Computed values

When Cu3 S4 Zn1 (P3m1, #156) is calculated with PW91, the density of states N(E) averaged over approximately EF ± 0.2 eV is 0.665 states/eV per atom.
We ran PBE on Ca2 Ge1 Hg3 (R-3m, #166) (remark: doubtful: the k-mesh, or the interpolation on it, may be too coarse) and found that its density of states N(E) averaged over approximately EF ± 0.2 eV is 0.476 states/eV per atom.
When ordered W0.5Mo0.5N (Imm2, #44) is calculated with PBEsol, the density of states N(E) averaged over approximately EF ± 0.2 eV is 0.529 states/eV per atom and the average Fermi velocity is 5.862 10⁵ m/s.
When TaVMo (P3m1) is calculated with PW91, the density of states N(E) averaged over approximately EF ± 0.2 eV is 1.079 states/eV per atom and the average Fermi velocity is 3.876 10⁵ m/s.
When ordered TiGe0.5Si1.5 (C2, #5) (applied [100]–[010] shear of +2.25%) is calculated with PBE, the density of states N(E) averaged over approximately EF ± 0.2 eV is 0.378 states/eV per atom, the E_strain is 2.477 meV/atom and the shear component of the stress tensor is 2.388 GPa.
We ran r2SCAN on ordered Zn0.5Cd0.5 (Fd-3m, #227) and found that its density of states N(E) averaged over approximately EF ± 0.2 eV is 0.337 states/eV per atom and its average Fermi velocity is 16.28 10⁵ m/s.
We ran LAK on Sb1 Te3 (R3m, #160) and found that its density of states N(E) averaged over approximately EF ± 0.2 eV is 0.555 states/eV per atom and its average Fermi velocity is 8.314 10⁵ m/s.
We ran LDA on In1 Mn1 O3 (P6_3/mmc, #194) (biaxial ε∥ = -1.6%, (0001) plane) (remark: not the ground state) and found that its density of states N(E) averaged over approximately EF ± 0.2 eV is 0.176 states/eV per atom, its spin polarisation of the electronic states near the Fermi level is 8.11 % and its maximum local spin moment is 3.610 μ_B. Measurements on In1 Mn1 O3 (P63cm) find an ordered moment of 3.25 μB (for Mn, at 1.5 K, by neutron diffraction, on a powder).
When MnFeNi6 (P4/mmm) is calculated with WC, the density of states N(E) averaged over approximately EF ± 0.2 eV is 0.761 states/eV per atom, the spin polarisation of the electronic states near the Fermi level is -29.81 % and the maximum local spin moment is 3.120 μ_B.
When TaZr2W4Al (P4/mmm) is calculated with PBEsol, the density of states N(E) averaged over approximately EF ± 0.2 eV is 1.032 states/eV per atom.
We ran PBE on fcc nickel and found that its density of states N(E) averaged over approximately EF ± 0.2 eV is 1.688 states/eV per atom, its average Fermi velocity is 2.852 10⁵ m/s, its spin polarisation of the electronic states near the Fermi level is -79.81 %, its isotropic shear modulus μ (Hill approximation) is 97.59 GPa, its E_VRH is 251.9 GPa and its c11 is 282.7 GPa. Experiment gives Ni (Fm-3m) a shear modulus of 76 GPa (fcc), a Young's modulus of 210 GPa (fcc) and a C11 of 250 GPa (rounded values).
We ran r2SCAN on Co1 Ge2 Ni2 Pt1 Si2 (Pm, #6) (biaxial ε∥ = -1.5%, (010) plane) and found that its density of states N(E) averaged over approximately EF ± 0.2 eV is 0.280 states/eV per atom.
We ran LDA on Br1 P1 Sn2 (Amm2, #38) (pressure: 1.5 GPa) (remark: doubtful) and found that its density of states N(E) averaged over approximately EF ± 0.2 eV is 0.132 states/eV per atom.
When O4 Ti1 W1 (I-4m2, #119) (biaxial ε∥ = -1%, (001) plane) is calculated with SCAN, the density of states N(E) averaged over approximately EF ± 0.2 eV is 0.293 states/eV per atom.
We ran PBE on Hf1 N3 Nb1 Ta1 (Imm2, #44) and found that its density of states N(E) averaged over approximately EF ± 0.2 eV is 0.327 states/eV per atom.
When Co2P2S3Se3 (R3) is calculated with rev-vdW-DF2, the density of states N(E) averaged over approximately EF ± 0.2 eV is 0.213 states/eV per atom.
We ran PBE on VNbO4 (Cmmm) (at 4 GPa) and found that its density of states N(E) averaged over approximately EF ± 0.2 eV is 0.561 states/eV per atom and its spin polarisation of the electronic states near the Fermi level is 83.75 %.
When As1 Ga1 In1 N1 (P3m1, #156) is calculated with PBEsol, the density of states N(E) averaged over approximately EF ± 0.2 eV is 0.108 states/eV per atom.
When a 2D sheet of Mo1 S4 Sn1 is calculated with PBE, the density of states N(E) averaged over approximately EF ± 0.2 eV is 0.380 states/eV per atom.
We ran PBE on Re2 Ta1 Ti1 (Pmmm, #47) (biaxial ε∥ = +2%, (010) plane) and found that its density of states N(E) averaged over approximately EF ± 0.2 eV is 0.512 states/eV per atom.
We ran LDA on TaNbC2 (Pmm2) and found that its density of states N(E) averaged over approximately EF ± 0.2 eV is 0.778 states/eV per atom and its average Fermi velocity is 3.618 10⁵ m/s.
When delta′-NbN (P63/mmc) is calculated with PBE, the density of states N(E) averaged over approximately EF ± 0.2 eV is 0.204 states/eV per atom.
When Hf1 Mo1 N2 (P-6m2, #187) is calculated with rSCAN, the density of states N(E) averaged over approximately EF ± 0.2 eV is 0.236 states/eV per atom and the average Fermi velocity is 2.350 10⁵ m/s.
When C5 Nb1 Ta2 Ti2 (R3m, #160) (pressure: 3 GPa) is calculated with PBEsol, the density of states N(E) averaged over approximately EF ± 0.2 eV is 0.300 states/eV per atom.